First-principles data

Calculations on 2H-WSSe (P63mc) (+2% biaxial strain in the (0001) plane, other dimensions held) with r2SCAN+D3(BJ) yield an energy relative to the unstrained structure of 12.59 meV per atom and an average in-plane stress (σxx + σyy)/2 (tensile > 0) of 5.166 GPa. Calculations on MgRuP2 (R3m) with r²SCAN yield a formation energy of -0.2 eV atom⁻¹. Calculations on ordered LiIn0.5Al0.5 (Fm-3m) (on the lattice of Li2AgAl) with PBEsol (remark: doubtful) yield an electronic density of states near the Fermi level (within about 0.2 eV) of 0.264 states/eV per atom and an average vF of 11.04 10⁵ m/s. Calculations on rock salt InN (Fm-3m) with PBE yield a Hill-averaged shear modulus GH of 92.69 GPa, a Young's modulus (Voigt–Reuss–Hill average) of 231.6 GPa, an elastic tensor component C11 of 244.7 GPa, an elastic tensor component C12 of 108.8 GPa, an elastic tensor component C44 of 114.1 GPa and a VRH Poisson's ratio of 0.249. With GW (G0W0 from PBE), we obtain for PbAl2HfO6 (Imm2) a calculated lowest direct band-gap energy E_dir of 4.939 eV. Calculations on a 2D sheet of WTe2 (+0.75% biaxial strain in its plane) with PBE yield an electronic density of states near the Fermi level (within about 0.2 eV) of 0.144 states/eV per atom, an energy relative to the unstrained structure of 1.636 meV per atom and a mean normal membrane stress (tension positive) of 0.928 N/m. With EDIP (force field), we obtain for 4H-SiC (-1% biaxial strain in the (11-20) plane) a mean atomic volume of 10 Å^3/atom. Measurements on unstrained SiC (R3m) find a volume of 10.33 Å³/atom (diffraction). Calculations on TiHfCN (Cm) (+1.5% uniaxial strain along [010]) with PBEsol yield an electronic density of states near the Fermi level (within about 0.4 eV) of 0.287 states/eV per atom, an energy relative to the unstrained structure of 3.388 meV per atom and a tension-positive uniaxial stress of 6.830 GPa. Calculations on BN (P-6m2) (-2.4% biaxial strain in the (0001) plane) with r2SCAN+rVV10 (remark: without LO-TO splitting) yield a maximum zone-center phonon frequency (no LO-TO splitting) of 1505 1/cm. As measured, unstrained BN (hexagonal, AA' stacking, P63/mmc) has a highest zone-centre phonon of 1366 cm⁻¹ (Raman spectroscopy). Calculations on Nb6AsP5 (Imm2) (+1.6% uniaxial strain along [010]) with PBEsol yield a maximum first-shell bond length around niobium of 2.589 angstrom and a mean lateral strain ε_lat of -0.513 %. With PBE, we obtain for alpha-Zr (P63/mmc) (-1% uniaxial strain along [11-20]) (remark: without LO-TO splitting) a maximum zone-center phonon frequency (no LO-TO splitting) of 151 1/cm. Calculations on NbW3S8 (Cm) (-3% uniaxial strain along [010], other dimensions held) with rev-vdW-DF2 yield an electronic density of states near the Fermi level (within about 0.4 eV) of 0.328 states/eV per atom, an energy relative to the unstrained structure of 12.80 meV per atom and a tension-positive uniaxial stress of -7.607 GPa.